DFT results

When cubic PbZrO₃ (relaxed from Pmmm) is calculated with SevenNet-l3i5 (machine-learned potential), the cell volume per atom is 15 Å³ per atom. When PbZrO3 (Pbam) is measured, the volume is 14.27 Å³/atom (100 K, diffraction).
When TaSiCSn in No. 156 is calculated with PET-MAD-S 1.6 (machine-learned potential), the formation energy from the elements is 0.5 eV atom⁻¹.
We ran EAM (force field) on TiNi₂Ag in No. 225 and found that its lowest zone-centre optic mode frequency (negative when imaginary) is 172.4 cm^-1.
When WSSe in No. 187 (-2.4% biaxial strain in (0001), no Poisson relaxation) is calculated with PBE+D3(BJ), the nearest-neighbor distance averaged over all atoms is 2.447 Å, the minimum first-shell distance around W is 2.396 Å and the maximum first-shell bond length around tungsten is 2.516 Å.